Simulation summary

Task: estimate the SCAN result for Al2NP in P3m1, No. 156.
Answer: volume 14.9 Å³/atom

Task: estimate the Stillinger-Weber (force field) result for wurtzite GaN in P63mc (+1.5% biaxial strain in the (0001) plane, other dimensions held).
Answer: energy relative to the unstrained cell 7.843 meV/atom and mean in-plane stress, positive in tension 7.122 GPa

Q: What does optB88-vdW give for ordered InSe0.5S0.5 in R3m, No. 160 (+0.75% (0001) biaxial strain) (remark: without LO-TO splitting)?
A: The highest zone-center phonon frequency is 252 cm-1.

Q: What does PET-OMat-S (machine-learned potential) give for wurtzite LiCl (uniaxial strain ε = +0.8% along [0001])?
A: The volume is 21.0 Å³/atom.
Experiment gives unstrained LiCl (Fm-3m) a volume of 17.00 Å³/atom (diffraction).

Q: What does MACE-MPA-0 (machine-learned potential) give for AuCo4In3 in P-6m2 (at 5 GPa)?
A: The volume is 16.5 Å³/atom.

Q: What does DFT-PBE give for Si4C3Ge in Cm (+1.2% shear strain between [100] and [010])?
A: The density of states within about 0.2 eV of the Fermi level is 0.140 states/eV per atom, the energy relative to the unstrained cell is 0.590 meV/atom and the shear stress is 1.141 GPa.

Task: estimate the DFT-PBE result for MnP-type NiSi in Pnma, No. 62.
Answer: longest distance from Si to its first shell of neighbours 2.680 Å

Q: What does PET-OMat-S (machine-learned potential) give for AlBNP in P3m1 (+2% biaxial strain in the (0001) plane)?
A: The volume is 12.0 Å³/atom.

Task: estimate the DFT-PBEsol result for AgCdO2 in R-3m.
Answer: volume 12.6 Å³/atom

Q: What does DFT-PBEsol give for MgZnO2 in R-3m (-1.2% biaxial strain in the (0001) plane)?
A: The strain normal to the (0001) plane is 0.752 %.

Q: What does DFT (LDA) give for VSn2S3Se3 in P3m1, No. 156 (uniaxial strain ε = -1.2% along [1-100])?
A: The net magnetic moment is 0.11 μB/atom.

Task: estimate the GW (G0W0 from LDA) result for orthorhombic BaTiO3.
Answer: calculated smallest direct gap 4.164 eV
As measured, BaTiO3 (tetragonal, P4mm) has a smallest direct gap of 3.05 eV (single crystal, 298 K, from k^2 extrapolation, optical absorption edge).

Task: estimate the PET-MAD-S 1.6 (machine-learned potential) result for GaVO4 in Pmc21, No. 26 (-1% (001) biaxial strain).
Answer: volume 10.7 Å³/atom

Task: estimate the PET-OMat-S (machine-learned potential) result for ordered InP0.5Sb0.5 in R-3m, No. 166 (+3% (0001) biaxial strain, out-of-plane dimension fixed).
Answer: energy relative to the unstrained cell 15.33 meV/atom and mean in-plane stress, positive in tension 3.037 GPa

Task: estimate the DFT (r2SCAN) result for ordered Cd0.25Zn0.75S in P3m1, No. 156 (uniaxial strain ε = -1.2% along [1-100]).
Answer: hole mass (harmonic mean over directions) 0.550 m_e, energy relative to the unstrained cell 0.749 meV/atom and uniaxial stress, positive in tension -0.947 GPa

Task: estimate the PBE+D4 result for Sr2NH in R-3m (on the lattice of Sr2NF).
Answer: calculated band gap 1.78 eV

Q: What does DFT-PBEsol give for Co3Pd in Imm2, No. 44 (-3.6% (010) biaxial strain, out-of-plane dimension fixed)?
A: The net magnetic moment is 1.33 μB/atom.

Q: What does DFT-PBEsol give for InGa2AlO6 in R3, No. 146?
A: The calculated smallest direct gap is 2.402 eV.

Q: What does PET-MAD-S 1.6 (machine-learned potential) give for Ti2Ni in Fd-3m, No. 227?
A: The volume is 14.8 Å³/atom.
When Ti2Ni (Fd-3m) is measured, the volume is 14.94 Å³/atom (diffraction).

Q: What does HSE06+D4 give for α-cristobalite SiO2 (pressurized to 1.5 GPa)?
A: The calculated band gap is 7.56 eV.
Experimentally, SiO2 (quartz, P3121) at ambient pressure has a band gap of 9.0 eV (approximate).

Q: What does DFT (r2SCAN) give for double perovskite Cs2NaScCl6 in Fm-3m (remark: doubtful)?
A: The mean electron effective mass is 2.94 m_e.

Q: What does DFT-PBEsol give for bixbyite In2O3 (remark: without LO-TO splitting)?
A: The highest zone-center phonon frequency is 598 cm-1.
As measured, In2O3 (Ia-3) has a highest zone-centre phonon of 636.2 cm⁻¹ (cubic bixbyite, single crystal, 10 K, Raman spectroscopy).

Q: What does DFT-PBEsol give for Hg2SeTe in P2?
A: The mean distance from the Hg site to its 4 nearest neighbours is 2.846 Å.

Task: estimate the SevenNet-l3i5 (machine-learned potential) result for Pb2Sn2N3F3 in Pmmm, No. 47.
Answer: volume 15.1 Å³/atom

Task: estimate the DFT-PBEsol result for NaTl-type LiCd in Fd-3m, No. 227.
Answer: lowest optical phonon at the zone centre (negative if imaginary) 119.6 cm⁻¹

Q: What does rigid-ion Morse (force field) give for SnO2 in R32, No. 155?
A: The volume is 29.0 Å³/atom.
As measured, SnO2 (P42/mnm) has a volume of 11.92 Å³/atom (diffraction).

Q: What does DFT-PBE give for ordered Sn0.5Si0.5O2 in Cmmm, No. 65 (uniaxial strain ε = -0.5% along [100])?
A: The static dielectric constant is 14.2.

Q: What does PBE+D4 give for P in Cmce, No. 64?
A: The volume is 17.7 Å³/atom.
When P (Cmce) is measured, the volume is 19.03 Å³/atom (293 K, diffraction).

Task: estimate the rVV10 result for IrCo3Si4 in R3.
Answer: formation energy -0.46 eV/atom

Q: What does MACE-MPA-0 (machine-learned potential) give for Sr2HfRuO6 in I4/m, No. 87 (applied [110]–[001] shear of +3.38%) (remark: doubtful: the cells may differ in a second way, such as a distortion that only some of them made, so their differences needn't come from the stated change)?
A: The energy relative to the unstrained cell is 1.813 meV/atom and the shear stress is 1.779 GPa.

Task: estimate the TPSS result for CuCoPtNi in Pmmm, No. 47.
Answer: density of states within about 0.2 eV of the Fermi level 0.898 states/eV per atom, spin polarisation near the Fermi level -63.40 % and largest spin moment on one atom 2.027 μB

Task: estimate the DFT (r2SCAN) result for CaMgNH in I-4m2, No. 119 (constrained to the CaMgNF lattice).
Answer: calculated smallest direct gap 2.274 eV